First-principles data

| Crystal | Symmetry | System | experiment | Theory | Remark | Result |
|---|---|---|---|---|---|---|
| scheelite-type LuO₄V | I4₁/a | - | LuO4V (I41/amd): band gap = 3.79 eV (normal-incidence reflectance maximum) | HSE06 hybrid DFT | - | theoretical Eg^dir 4.18 eV |
| HoSe₂ | P4/nmm | - | - | r²SCAN+rVV10 | - | bulk modulus 88 GPa |
| Bi₅Fe₂O₁₂ | C2/m | (001) surface plane | - | r2SCAN meta-GGA | perhaps lowered by a distortion | E_surf 0.29 J m-2 |
| B₆BaKO₁₂Y | R3 | - | - | HSE06 hybrid DFT | - | theoretical bandgap energy 7.05 eV |